Computed values

Formula  Symmetry  Case  Functional  Remark  Result  experimental value
m-Li$_2$ZrO$_3$  -  -  PET-MAD-S 1.6 (machine-learned potential)  -  volume 10.1 Å³ per atom  -
orthorhombic Ga$_2$AlP$_2$Sb  Imm2  (001) plane strained biaxially by -2.25%  DFT (PBEsol)  doubtful  m$_e$* 0.34 mₑ  -
trigonal In$_4$Ga$_4$SSe$_7$  P3m1  at p = 4 GPa  PBE+D3(BJ)  -  relative volume change -9.259 %  -
TiGeSi2O8  Immm  +1% biaxial strain in the (100) plane  HSE06 hybrid DFT  -  calculated minimum direct band gap 3.451 eV  -
tetragonal RbScCuN$_2$  P$\bar{4}$m2  -  DFT-LDA  -  density of states within about 0.2 eV of the Fermi energy 0.688 states/eV per atom  -
Li2SnMoO6  R-3  -  PBEsol0  -  calculated minimum direct band gap 4.805 eV  -
LiLu4AlSe8  F-43m  -1.2% biaxial strain in the (110) plane  HSE06@PBE  -  calculated electronic band gap 1.39 eV  -
monoclinic ordered In0.25Ga0.25Al0.5N  Pm  ε_[100] = +0.75%, uniaxial  DFT (PBEsol)  without LO-TO splitting  top zone-centre optical mode 715 cm^-1  -
wurtzite GaN  -  -  PET-OMat-S+D3(BJ) (machine-learned potential)  without LO-TO splitting  top zone-centre optical mode 684 cm^-1  highest zone-centre phonon 692 cm⁻¹ (300 K, inelastic x-ray scattering)
tetragonal NaYSi$_2$O$_6$  P4/mmm  -  DFT (PBEsol)  -  formation enthalpy -2.88 eV/atom  -
Pd5NiGe3  Amm2  -  MACE-MPA-0 (machine-learned potential)  -  volume 15.0 Å³ per atom  -
InSe  -  sheet, +1% biaxial strain in its plane  DFT (PBE)  without LO-TO splitting  top zone-centre optical mode 214 cm^-1  -
hexagonal Zr$_5$CuPb$_3$  P6$_3$/mcm  (10$\bar{1}$0) plane strained biaxially by +1%  EAM (force field)  -  E(ε) − E(0) -1.637 meV/atom; direction-averaged in-plane stress σ$_{ip}$ (positive for tension) -0.822 GPa  -
tetragonal ZrSiS  P4/nmm  +1.6% uniaxial deformation along [100], cell otherwise fixed  DFT (PBE)  -  lowest optical-branch frequency at the BZ center (negative for an imaginary mode) 121.4 cm^-1  -
trigonal ordered Mg$_{0.5}$Zn$_{0.5}$O  P3m1  -2.25% strain applied along the [11$\bar{2}$0] axis  PBE+D3  -  m$_e$* 0.26 mₑ  -
Cd2SSe  Cm  -  DFT-LDA  -  m$_e$* 0.07 mₑ  -